compound & space group & system & theory & remark & result & expt. \\
\hline
Ta$_3$Nb & P4/mmm, tetragonal & neutral point defect v$_{\mathrm{Ta}}$ (next to 8 Ta), 32-atom cell & DFT-PBEsol & - & N(E) within ~0.4 eV of E$_F$ 1.248 states/eV per atom & - \\
NiAu$_2$Zn & P4/mmm, tetragonal & - & DFT-r2SCAN & doubtful & N(E) within ~0.4 eV of E$_F$ 0.425 states/eV per atom & - \\
Mn$_2$FeSi & I4/mmm, tetragonal & point defect Al$_{\mathrm{Si}}$, 1 in 8 & DFT-PBEsol & doubtful & N(E) within ~0.4 eV of E$_F$ 0.952 states/eV per atom; spin polarisation near the Fermi level 73.78 %; total magnetic moment per cell 15.08 μB; highest spin magnetic moment among all atomic sites 2.361 μB & - \\
SrAuCuSi2 & I-4m2 & - & rev-vdW-DF2 & - & N(E) within ~0.4 eV of E$_F$ 0.323 states/eV per atom & - \\
Ta$_3$W & P4/mmm, tetragonal & neutral point defect v$_{\mathrm{Ta}}$ (next to 4 Ta and 4 W), 32-atom cell & MS1 & doubtful: the average over energy may be far from the value at the Fermi level itself, and can even change the other way & N(E) within ~0.4 eV of E$_F$ 0.983 states/eV per atom & - \\
WMn$_4$Ru & F$\bar{4}$3m, cubic & point defect Mo$_{\mathrm{W}}$, 1 in 4 & BLYP & doubtful: the average over energy may be far from the value at the Fermi level itself, and can even change the other way & N(E) within ~0.4 eV of E$_F$ 1.300 states/eV per atom & - \\
Ba$_2$Pt$_6$GaGe & R$\bar{3}$m, rhombohedral & neutral point defect Ge$_{\mathrm{Pt}}$, 30-atom cell & DFT-HSE06 & - & N(E) within ~0.4 eV of E$_F$ 0.317 states/eV per atom & - \\
Heusler TaCo$_2$Al & - & - & DFT (LDA) & - & N(E) within ~0.4 eV of E$_F$ 0.796 states/eV per atom; spin polarisation near the Fermi level -5.79 %; highest spin magnetic moment among all atomic sites 0.711 μB & ordered moment 0.75 μB (for Co) \\
NbMoW$_{12}$Al$_2$ & C2/m, monoclinic & - & DFT-PBEsol & - & N(E) within ~0.4 eV of E$_F$ 0.602 states/eV per atom; G$_{VRH}$ 112.2 GPa; VRH-averaged elastic modulus E 296.5 GPa; Γ-point frequency of the computational cell's topmost phonon branch 315.7 cm-1; excess enthalpy over a mechanical mixture of R$\bar{3}$m MoW$_6$Al and R$\bar{3}$m NbW$_6$Al -0.142 meV atom⁻¹; ν (Hill average) 0.322 & - \\
Y$_2$PdGa$_7$ & P$\bar{4}$m2, tetragonal & point defect Al$_{\mathrm{Ga}}$ (site 2 of 5), 1 in 28 & r2SCAN+rVV10+SOC & - & N(E) within ~0.4 eV of E$_F$ 0.283 states/eV per atom & - \\
Mg$_2$PdAu$_6$ & C2/m, monoclinic & point defect Pb$_{\mathrm{Mg}}$, 1 in 8 & r2SCAN+SOC & - & N(E) within ~0.4 eV of E$_F$ 0.287 states/eV per atom & - \\
Mg2Rh5ZnB2 & P4/mbm & - & vdW-DF3-opt1 & - & N(E) within ~0.4 eV of E$_F$ 0.343 states/eV per atom & - \\
HfZr$_3$Ti$_4$Ge$_4$ & Amm2, orthorhombic & - & DFT-PBEsol & - & N(E) within ~0.4 eV of E$_F$ 0.897 states/eV per atom; excess enthalpy over a mechanical mixture of I4/mmm HfTiGe and I4/mmm ZrTiGe 0.349 meV atom⁻¹ & - \\
ScTi$_2$Fe$_3$ & P4/mmm, tetragonal & point defect Ta$_{\mathrm{Ti}}$, 1 in 8 & DFT-PBEsol & - & N(E) within ~0.4 eV of E$_F$ 0.692 states/eV per atom & - \\
Mg6ZnGa & Amm2 & Cd substituting for Ga, 1 in 8 & optB86b-vdW & - & N(E) within ~0.4 eV of E$_F$ 0.378 states/eV per atom & - \\
V$_3$B$_2$ & P4/mbm, tetragonal & point defect Ni$_{\mathrm{V}}$ (12-fold site), 16.7% Ni & DFT-PBEsol & - & N(E) within ~0.4 eV of E$_F$ 0.605 states/eV per atom & - \\
MnCo$_2$Sn & Fm$\bar{3}$m, cubic & point defect Cd$_{\mathrm{Sn}}$, 25% Cd & DFT-r2SCAN & - & N(E) within ~0.4 eV of E$_F$ 0.678 states/eV per atom; spin polarisation near the Fermi level -15.73 %; total magnetic moment per cell 20.82 μB; highest spin magnetic moment among all atomic sites 3.278 μB & - \\
MgPd$_6$Zn$_5$ & Cmmm, orthorhombic & - & DFT-r2SCAN & - & N(E) within ~0.4 eV of E$_F$ 0.251 states/eV per atom & - \\
LaAuGe & P$\bar{6}$m2, hexagonal & point defect In$_{\mathrm{Ge}}$, 1 in 12 & vdW-DF-cx & - & N(E) within ~0.4 eV of E$_F$ 0.657 states/eV per atom & - \\
Co$_4$NiCu & R3, rhombohedral & point defect Rh$_{\mathrm{Co}}$ (next to 6 Co, 3 Cu and 3 Ni), 1 in 16 & DFT-PBEsol & - & N(E) within ~0.4 eV of E$_F$ 1.051 states/eV per atom; spin polarisation near the Fermi level -61.33 %; total magnetic moment per cell 28.04 μB; highest spin magnetic moment among all atomic sites 1.694 μB & - \\
D88 Ti$_5$Si$_3$ & - & point defect Rh$_{\mathrm{Ti}}$ (8-fold site), 1 in 20 & DFT-r2SCAN & - & N(E) within ~0.4 eV of E$_F$ 0.673 states/eV per atom & - \\
TaMnNiRh5 & Pmmm & - & BEEF-vdW & - & N(E) within ~0.4 eV of E$_F$ 1.042 states/eV per atom; spin polarisation near the Fermi level 17.44 %; highest spin magnetic moment among all atomic sites 3.541 μB; excess enthalpy over a mechanical mixture of P4/mmm TaMnRh$_6$ and P4/mmm TaMnNi$_6$ 4.299 meV atom⁻¹ & - \\
Ba$_3$Sr$_2$Al$_5$Sn & P$\bar{6}$m2, hexagonal & - & N12 & - & N(E) within ~0.4 eV of E$_F$ 0.531 states/eV per atom & - \\
CuNiIrS$_4$ & Imma, orthorhombic & - & vdW-DF & - & N(E) within ~0.4 eV of E$_F$ 0.550 states/eV per atom & - \\
Ti$_7$Cu$_3$Al$_4$ & P4mm, tetragonal & - & DFT-HSE06 & - & N(E) within ~0.4 eV of E$_F$ 0.652 states/eV per atom & - \\
Ta$_2$Ti$_6$Si$_5$Ge$_3$ & Pm, monoclinic & point defect Nb$_{\mathrm{Ta}}$ (next to 3 Ge, 5 Si, 2 Ta and 2 Ti), 1 in 4 & DFT-r2SCAN & - & N(E) within ~0.4 eV of E$_F$ 0.545 states/eV per atom & - \\
TiWCo$_3$Al$_3$ & P$\bar{4}$m2, tetragonal & neutral point defect v$_{\mathrm{Co}}$ (next to 4 Al, 4 Co and 4 W), 32-atom cell & DFT-HSE06 & - & N(E) within ~0.4 eV of E$_F$ 0.292 states/eV per atom; spin polarisation near the Fermi level -19.35 %; total magnetic moment per cell 25.27 μB; highest spin magnetic moment among all atomic sites 2.129 μB & - \\
Ta$_2$Pd$_4$Ag$_3$ & C2/m, monoclinic & - & DFT-PBEsol & - & N(E) within ~0.4 eV of E$_F$ 0.390 states/eV per atom & - \\
Ta2BSe2 & - & P substituting for Se in a sheet, 1 in 14 & r2SCAN+D3(BJ)-ATM & - & N(E) within ~0.4 eV of E$_F$ 0.317 states/eV per atom & - \\
YZr$_4$O$_9$ & P1, triclinic & neutral point defect v$_{\mathrm{O}}$ (site 2 of 9), 28-atom cell & r2SCAN+D3(BJ)-ATM & - & N(E) within ~0.4 eV of E$_F$ 0.133 states/eV per atom & - \\
A15 W$_3$Si & - & point defect Zn$_{\mathrm{Si}}$, 1 in 8 & r2SCAN-L & - & N(E) within ~0.4 eV of E$_F$ 0.429 states/eV per atom & - \\
VMoMnFeAl & R3m & neutral Mn vacancy, 35-atom cell & DFT (LDA) & - & N(E) within ~0.4 eV of E$_F$ 0.738 states/eV per atom & - \\